compound; symmetry; system; functional; remark; result; lab value
O4SiSn; Cmmm; -; PBEsol; -; electron effective mass 0.27 electron masses; -
AlAuN2; R3m; -; PET-MAD-S 1.6 (machine-learned potential); -; formation energy 0.15 eV per atom; -
Mg2GeSnN4; Pc; +2% biaxial strain in the (001) plane; PBE+D3(BJ); -; volume 13.3 Å³ per atom; -
O3ZnZr; R3c; -; PBE; -; electron effective mass 0.48 electron masses; -
NbP2Ta; P-6m2; at 4 GPa; PBE; -; "density of states within about 0.2 eV of the Fermi level 0.174 states/eV per atom; mean Fermi velocity 3.764 10⁵ m/s"; -
rutile GeO2; P4_2/mnm; +1.6% uniaxial strain along [100], other dimensions held; PBEsol; -; "mean distance to the nearest neighbour 1.889 Å; shortest distance from Ge to its first shell of neighbours 1.889 Å; longest distance from Ge to its first shell of neighbours 1.937 Å"; -
MoO6W; Imma; +1% biaxial strain in the (100) plane, other dimensions held; SCAN; -; calculated band gap 0.44 eV; -
GeSiS2Se2; P1; P1 order with 67% unlike pairs; r2SCAN; -; "density 3.529 g/cm³; mean distance to the nearest neighbour 2.200 Å"; -
NbW5; Cmmm; -; PBE; -; calculated band gap 0.00 eV; -
BIn5N3P3; Cm; -; r²SCAN+SOC; -; calculated band gap 0.00 eV; -
AlLu2O6Y; I4/m; -; PBEsol; -; electron effective mass 0.36 electron masses; -
MoSe4W; P-6m2; on the lattice of WMoS4; PBE+D3(BJ); -; lowest optical phonon at the zone centre (negative if imaginary) 48.81 cm⁻¹; -
Bi2Ni3Sn2; Cm; +2% uniaxial strain along [100]; PBEsol; -; "longest distance from Ni to its first shell of neighbours 2.942 Å; mean transverse strain -0.526 %"; -
Pb4GeSn3; Cm; -; PBEsol; -; volume 36.3 Å³ per atom; -
ilmenite-type ZnSnO3; R-3; -0.5% biaxial strain in the (10-10) plane; PBEsol; -; volume 11.4 Å³ per atom; -
N2ScY; C2/m; -; PET-MAD-S 1.6+D3(BJ) (machine-learned potential); -; lowest optical phonon at the zone centre (negative if imaginary) 156.0 cm⁻¹; -
Ba2O6PbSn; P4/mmm; -; PBE; doubtful: it includes the strain energy of another functional's geometry; formation energy -1.88 eV per atom; -
HgSe2Zn; R3m; -; PBEsol0; -; calculated smallest direct gap 1.411 eV; -
Cr3FeSi4; R3; +1.2% biaxial strain in the (0001) plane; PBE; -; magnetic moment 0.36 μB per atom; -
C3Ge2Pb; -; sheet, +1.2% biaxial strain in its plane; PBEsol; -; "density of states within about 0.2 eV of the Fermi level 0.165 states/eV per atom; energy relative to the unstrained cell 3.949 meV/atom; mean in-plane stress, positive in tension 4.156 N/m"; -
AgBi2In; Immm; -1% biaxial strain in the (001) plane; PBE; -; volume 28.5 Å³ per atom; -
O6PbSr2Zr; P4/mmm; -; MACE-MPA-0 (machine-learned potential); -; formation energy -2.56 eV per atom; -
rock-salt CdS; Fm-3m; -; PBEsol; -; volume 19.7 Å³ per atom; CdS (F-43m): volume 24.81 Å³/atom (diffraction)
CdF4Pb; R-3m; -; SevenNet-0 (machine-learned potential); -; formation energy -2.24 eV per atom; -
AlCu2GaO4; Pc; -; r2SCAN; doubtful: it includes the strain energy of another functional's geometry; formation energy -1.75 eV per atom; -
Al8S3Se3Te2; Cm; -2.25% biaxial strain in the (100) plane; PBE0@PBE; -; calculated smallest direct gap 2.232 eV; -
GaO6TaTi; P4_2nm; -; LAK; -; hole mass (harmonic mean over directions) 1.853 m_e; -
Ti4NiCu3Al4; Pm; -; PET-OMat-S (machine-learned potential); -; bulk modulus 120 GPa; -
Ta2Zr; Fd-3m; -; r2SCAN; without LO-TO splitting; highest zone-center phonon 216 cm⁻¹; -
Zn5S4Se; R3m; -; PBE; -; volume 20.9 Å³ per atom; -
HfO4Zr; P-4m2; +4.5% shear strain between [001] and [110]; MACE-MPA-0+D3(BJ) (machine-learned potential); without LO-TO splitting; highest zone-center phonon 643 cm⁻¹; -
thiogallate-type Al2CdS4; -; at 4 GPa; MACE-MPA-0 (machine-learned potential); -; volume 21.5 Å³ per atom; Al2CdS4 (I-4) at ambient pressure: volume 22.82 Å³/atom (diffraction)